Ti4CrNi3 in P4/mmm by AM05 (remark: doubtful: it includes the strain energy of another functional's geometry) => ΔHf -0.3 eV/atom
CHf₂S MAX phase in #194 by PET-MAD-S 1.6 (machine-learned potential) => single-crystal elastic constant C44 141.1 GPa, ν (Hill average) 0.193, polycrystalline longitudinal sound velocity 5.473 km s⁻¹, polycrystalline shear wave velocity 3.375 km s⁻¹, ΘD (elastic) 450.9 K
C₆H₈N₂O₂ in #14, at a pressure of 6 GPa by r²SCAN+D3(BJ) => cell volume per atom 7 Å³ per atom [measured: C6H8N2O2 (P21/c) at ambient pressure: volume 8.64 Å³/atom (173 K, diffraction)]
Nb3Co8Pt in P3m1 by PBEsol => cell volume per atom 12 Å³ per atom
Ag₅Mn₃ in #10 by r2SCAN => ΔHf 0.1 eV/atom
pyrite-type MgTe2 in Pa-3 by LDA => cell volume per atom 29 Å³ per atom [measured: volume 28.89 Å³/atom (diffraction)]
Cl₅CsFTcTl in #105 by SevenNet-l3i5 (machine-learned potential) => ΔHf -1.4 eV/atom
Nb2CoIr in Pmn21, -3% biaxial strain in the (010) plane by r2SCAN => maximum first-shell Ir–neighbour separation r_max 3.895 angstrom, strain perpendicular to the (010) plane 8.120 %